{"compound": "VHfO₄", "space_group": "Cmmm, no. 65", "system": "Ta at the Hf position, sublattice concentration 1/4", "method": "AM05", "remark": "doubtful", "N(E) within ~0.4 eV of EF [states/eV per atom]": 0.473, "spin polarization near the Fermi level [%]": 99.06}
{"compound": "herzenbergite (tin monosulfide)", "system": "(010) facet, film 6.0 angstroms in thickness", "method": "HSE06@PBE", "calculated lowest direct band-gap energy E_dir [eV]": 1.520, "experiment": "bulk SnS (orthorhombic, Pnma): smallest direct gap 1.3 eV"}
{"compound": "PtPd3Ni2Si3", "space_group": "Amm2", "system": "(010) surface, 21.1 Å film", "method": "DFT-r2SCAN", "E_surf [J/m²]": 1.97}
{"compound": "Pd₂SrAs₂", "space_group": "I4/mmm, no. 139", "method": "DFT-r2SCAN", "a [Å]": 4.395, "unit cell dimension c [Å]": 10.32, "density [g cm⁻³]": 7.502, "mean nearest-neighbour distance [Å]": 2.716, "separation of the closest pair of atoms [Å]": 2.554, "experiment": "a = 4.376, c = 10.167 Å (ThCr2Si2-type, collapsed tetragonal, powder XRD)"}
{"compound": "LaKC₂O₆", "space_group": "Pmn2₁, no. 31", "method": "DFT-PBEsol", "a [Å]": 5.108, "lattice constant b [Å]": 6.401, "unit cell dimension c [Å]": 8.278, "density [g cm⁻³]": 3.657, "mean nearest-neighbour distance [Å]": 1.549, "separation of the closest pair of atoms [Å]": 1.282}
{"compound": "Al₃NPAs", "space_group": "P3m1, no. 156", "method": "DFT-PBEsol", "volume per atom [Å³/atom]": 17.6}
{"compound": "Si₂GeC", "space_group": "P4̄m2, no. 115", "method": "PW91+SOC", "calculated band gap [eV]": 0.00}
{"compound": "C16 NiZr₂", "space_group": "I4/mcm, no. 140", "method": "DFT-PBE", "a [Å]": 6.500, "unit cell dimension c [Å]": 5.241, "experiment": "a = 6.49, c = 5.27 Å (CuAl2 type)"}
{"compound": "Co2Pd", "space_group": "P-3m1", "system": "(11-20) surface, 3.9 Å film", "method": "DFT-r2SCAN", "remark": "doubtful: it includes the strain energy of another functional's geometry", "E_surf [J/m²]": 1.99}
{"compound": "Al4P2AsSb", "space_group": "R3m", "method": "PBE+D3(BJ)", "calculated band gap [eV]": 0.33}
{"compound": "alumina (Al₂O₃)", "system": "slab cut parallel to the (100) plane, film thickness ~12 Å", "method": "RPBE", "E_vac − E_CBM [eV]": 2.24}
{"compound": "AlGa₃N₄", "space_group": "Pm, no. 6", "method": "PET-OMAD-S (machine-learned potential)", "Voigt–Reuss–Hill shear modulus [GPa]": 103.8, "VRH-averaged elastic modulus E [GPa]": 262.8, "VRH Poisson's ratio": 0.266, "hardness (Vickers, empirical estimate) [GPa]": 15.68, "aggregate compressional wave velocity VP [km/s]": 7.733, "vt (polycrystal) [km/s]": 4.370}
{"compound": "TiHfS₂Se₂", "space_group": "Pm, no. 6", "system": "nanosheet, thickness of 3 layers", "method": "PBE+D3(BJ)", "mean nearest-neighbour distance [Å]": 2.496, "thickness between the outermost atoms [Å]": 14.76, "mean interlayer spacing ⟨d⟩ [Å]": 5.848}
{"compound": "Zn₂CaP₂(112̄0) surface", "space_group": "P3̄m1, no. 164", "system": "film 6.0 angstroms in thickness", "method": "WC", "remark": "doubtful: it includes the strain energy of another functional's geometry", "E_surf [J/m²]": 0.91}
{"compound": "CsK", "space_group": "P4/mmm", "system": "(110) surface, 12.2 Å film", "method": "PBEsol+D3(BJ)", "electron work function [eV]": 2.25}
{"compound": "Al₃Ga₂InP₆", "space_group": "P31m, no. 157", "method": "DFT (LDA)", "volume per atom [Å³/atom]": 20.6}